Computed values

G₀W₀@r2SCAN predicts that NaAlTe₃ in P2₁/c has a computed G₀W₀ quasiparticle band gap of 2.16 eV.
G₀W₀@r2SCAN gives MgAl₂O₄ spinel in Fd3̄m a computed G₀W₀ quasiparticle band gap of 8.83 eV.
G₀W₀@r2SCAN predicts that Ag₂CdSiS₄ in Pc (atoms: as cut) has a computed G₀W₀ quasiparticle band gap of 2.73 eV. In the lab, Ag2CdSiS4 (Pmn21) shows a band gap of 2.56 eV (powder, diffuse reflectance).
G₀W₀@r2SCAN predicts that HfGeTe₄ in Cmc2₁ has a computed G₀W₀ quasiparticle band gap of 0.68 eV. In experiments on it, the optical gap is 0.6 eV (assuming an indirect gap, at room temperature, from a Tauc plot of absorption).
G₀W₀@r2SCAN predicts that BiScO₄ in P2/c (atoms: as cut) has a computed G₀W₀ quasiparticle band gap of 2.70 eV.
G₀W₀@r2SCAN predicts that pyrochlore Y₂Ti₂O₇ (atoms: as cut) has a computed G₀W₀ quasiparticle band gap of 4.83 eV.
G₀W₀@r2SCAN predicts that magnesite (MgCO3) in R-3c has a computed G₀W₀ quasiparticle band gap of 9.16 eV.
G₀W₀@r2SCAN gives Sr₃Al₂O₆ in P2₁ a computed G₀W₀ quasiparticle band gap of 5.67 eV. Measurements on Sr3Al2O6 (Pa-3) find a band gap of 6.3 eV.